Formula & Space group & System & experiment & Functional & Remark & Result \\
\hline
CdZn5S4Te2 & Cm & - & - & PET-MAD-S 1.6 (machine-learned potential) & - & bulk modulus 61 GPa \\
wurtzite MgTe & P63mc & - & - & LDA & without LO-TO splitting & highest zone-center phonon frequency 268 cm⁻¹ \\
Ga2Ni2Sn & P-3m1, #164 & -4.5% biaxial strain in the (0001) plane & - & r2SCAN+SOC & - & volume 14.5 Å³ per atom \\
STi2 & P-3m1, #164 & - & - & HSE06 & - & density of states within about 0.2 eV of the Fermi level 0.253 states/eV per atom; mean Fermi velocity 2.995 10⁵ m/s \\
Mg2PdAg & Fm-3m & - & - & r2SCAN & - & resistivity at 300 K 4.2 μΩ cm \\
AuNiSn & I4/mmm, #139 & +1.5% uniaxial strain along [100] & - & rev-vdW-DF2 & - & calculated band gap 0.00 eV \\
Pb6S3Se2Te & C2/m, #12 & - & - & r2SCAN & doubtful & hole mass (harmonic mean over directions) 0.147 m_e \\
RbLiSnCl6 & P312 & +1.6% biaxial strain in the (0001) plane, other dimensions held & - & HSE06+BSE & - & binding energy of the lowest direct exciton 2.078 eV; energy of the lowest bright exciton 2.977 eV \\
Ca2MgZn3 & R-3m, #166 & - & - & r2SCAN & - & resistivity from phonons at 300 K (in the basal plane) 20.39 μΩ cm; resistivity from phonons at 300 K (along c) 21.83 μΩ cm; electron-phonon coupling constant λ 0.547; electrons' mean free path at 300 K 6.010 nm \\
chalcopyrite cadmium germanium arsenide & I-42d, #122 & -3% uniaxial strain along [110] & - & MACE-MPA-0+D3(BJ) (machine-learned potential) & - & volume 25.2 Å³ per atom \\
AuZnZr2 & P4mm, #99 & - & - & r2SCAN & - & density of states within about 0.2 eV of the Fermi level 0.349 states/eV per atom; mean Fermi velocity 5.183 10⁵ m/s; Drude plasma energy (mean over directions) 3.759 eV; Drude plasma energy (in the basal plane) 4.327 eV; Drude plasma energy (along c) 2.223 eV; resistivity times mean free path, ρλ (mean over directions) 19.94 10⁻¹⁶ Ω m² \\
PtSnS2Se & C2/m & - & - & r2SCAN+rVV10 & - & calculated band gap 1.32 eV \\
AlIn2N4Sc & Cmmm, #65 & at 3 GPa & - & PBEsol & without LO-TO splitting & highest zone-center phonon frequency 659 cm⁻¹ \\
Ge2Li4N6Sr3 & C2/m, #12 & - & - & HSE06 & - & mean distance from Ge to its 4 nearest neighbours 1.897 Å \\
VZn3 & Cmcm & - & - & HSE06 & doubtful: it includes the strain energy of another functional's geometry & energy relative to the Pm-3m structure 25.53 meV/atom \\
chalcopyrite-type CuN2P & - & -2.4% biaxial strain in the (110) plane & - & PBEsol & - & volume 9.2 Å³ per atom \\
HfI6Ru & P-31m, #162 & - & - & HSE06+D3 & - & calculated band gap 2.38 eV \\
tungsten dinitride & P-6m2, #187 & - & - & PBEsol & - & highest zone-centre vibration of the computed cell 1092 cm⁻¹ \\
Hf2S2Se4Ti & C2, #5 & - & - & r2SCAN+rVV10 & doubtful & mean electron effective mass 0.59 electron masses \\
Ta3Sb2 & R-3m & - & - & HSE06 & - & calculated band gap 0.00 eV \\
Al4SrZn3 & P4/mmm, #123 & - & - & PET-MAD-S 1.6 (machine-learned potential) & - & shear modulus (Hill average) 43.48 GPa; Young's modulus (Hill average) 107.0 GPa; elastic constant C11 117.7 GPa; elastic constant C12 27.40 GPa; elastic constant C13 47.57 GPa; elastic constant C33 118.4 GPa \\
Al2TaTi & P2/m, #10 & - & - & PBEsol & without LO-TO splitting & highest zone-center phonon frequency 329 cm⁻¹ \\
BaCoF6 & R-3m & - & - & PBEsol & doubtful & volume 13.3 Å³ per atom \\
YCu5Te & P4/mmm & - & - & r2SCAN & - & density 7.252 g/cm³; lattice constant a 3.958 Å; lattice constant c 7.806 Å; mean distance from the Cu site to its first shell of neighbours 2.806 Å \\
Al5In2P7 & R3m, #160 & - & - & PBEsol & - & formation energy -0.45 eV per atom \\
beryllium sulfide & P-3m1, #164 & - & - & optB86b-vdW & without LO-TO splitting & highest zone-center phonon frequency 584 cm⁻¹ \\
Al2As3B & I-4m2, #119 & at 8 GPa & - & r2SCAN & - & change in volume -7.404 % \\
CaSn2 & P-3m1, #164 & +1.5% uniaxial strain along [11-20] & - & optPBE-vdW & - & lowest optical phonon at the zone centre (negative if imaginary) 123.8 cm⁻¹ \\
Pd5PtAg2 & Immm & - & - & PET-MAD-S 1.6 (machine-learned potential) & - & bulk modulus 160 GPa \\
Ca2AuP & Fm-3m & - & - & PBEsol & - & formation energy -0.92 eV per atom \\
Rh2In2Sn & P-3m1 & +1.5% biaxial strain in the (0001) plane & - & BLYP & - & density of states within about 0.2 eV of the Fermi level 0.705 states/eV per atom; energy relative to the unstrained cell 3.418 meV/atom; mean in-plane stress, positive in tension 1.813 GPa \\
alpha-germanium telluride & - & - & GeTe (Fm-3m): volume = 26.81 Å³/atom (diffraction) & r2SCAN & - & volume 28.0 Å³ per atom \\